Calculated properties

Within r2SCAN+DMFT at 600 K with U = 3.1 eV and J = 0.48 eV, paramagnetic, Nb3Sr4O10 (I4/mmm, tetragonal) (u: 3.1, j: 0.48, double counting: following, bands: r2scan, kelvin: 600) is found to have a DMFT-calculated electronic gap of the paramagnet of 0.0 eV, a correlation-induced mass enhancement calculated with DMFT of 1.25, a DMFT-calculated electronic heat capacity coefficient per f.u. of 14.2 mJ/(mol K²) and a largest single-axis instantaneous local moment from dynamical mean-field theory of 1.48 Bohr magnetons.
Within r²SCAN, NiPdGe2 (P21/m) is found to have a theoretical density of 8.74 g/cm3, an energy relative to competing phases of 16 meV atom⁻¹, a cohesive energy Ec of 4.45 eV per atom and a D(EF) of 0.35 per eV per atom.
TlBiSe2 (R-3m) was studied in AFQMC on cohesion (with the RPA's size correction), where its cohesive energy from auxiliary-field quantum Monte Carlo equals 3.05 eV per atom and its ratio of the correlation contribution to the total cohesive energy equals 68.3 %.
Bi2Ca4O (I4/mmm, tetragonal) was studied in r²SCAN, where its atomic volume equals 26.4 Å^3/atom.
Within r2SCAN+rVV10, Th2Rb2Te5 (Cmce, orthorhombic) is found to have a modulus of rigidity (G) of 15 GPa and an elastic modulus of 39 GPa.
V4BaO9 (P2/c, monoclinic) was studied in PBEsol+DMFT at 600 K, where its DMFT magnetic-ion character of the band-edge states (lesser of the two edge values, 0 if there is no gap or a broad band defines it) equals 0.00 %.
Mn3Ge5 (P-4n2, tetragonal) was studied in r²SCAN, where its largest site-resolved magnetic moment equals 2.94 Bohr magnetons, its magnetization equals 0.00 T, its absolute spin polarisation at the Fermi level equals 3 % and its energy gain of the FM state over the most stable alternative spin configuration equals -122.9 meV per magnetic atom.
Within the RPA on the volume (on PBEsol's orbitals), MgNa2SiO4 (Pc, monoclinic) is found to have a RPA atomic volume of 12.70 Å^3/atom. When it is measured, the volume is 12.65 Å³/atom (diffraction).
Within r2SCAN+rVV10, HfHg (P4/nmm) is found to have an atomic volume of 21.0 Å^3/atom.
BeMgTe2 (I-42d, tetragonal) was studied in HSE06, where its calculated Eg^dir equals 2.87 eV and its calculated Eg (with SOC) equals 2.58 eV.
Within r2SCAN+U+rVV10, CoO2 (C2/m, monoclinic) is found to have an atomic volume of 10.3 Å^3/atom. As measured, CoO2 (Cm) has a volume of 10.12 Å³/atom (diffraction).
Within r²SCAN, V2NbC (Cmcm, orthorhombic) is found to have a ΔEf of -0.41 eV per atom.
Within r²SCAN, the (11-1) surface of Ca2Pt2Ge (C2/c) is found to have a γ_surf of 0.94 J/m^2.
Within r²SCAN, SnPr2Si2Se8 (Cc, monoclinic) (remark: 4f moments left out) is found to have a total magnetic moment per atom of 0.00 Bohr magnetons per atom.
Ta2TiC3 (P-3m1, trigonal) was studied in r²SCAN, where its ΔEf equals -0.83 eV per atom.
Within r²SCAN, PaPt2Al (P63/mmc) is found to have a compression modulus of 180 GPa.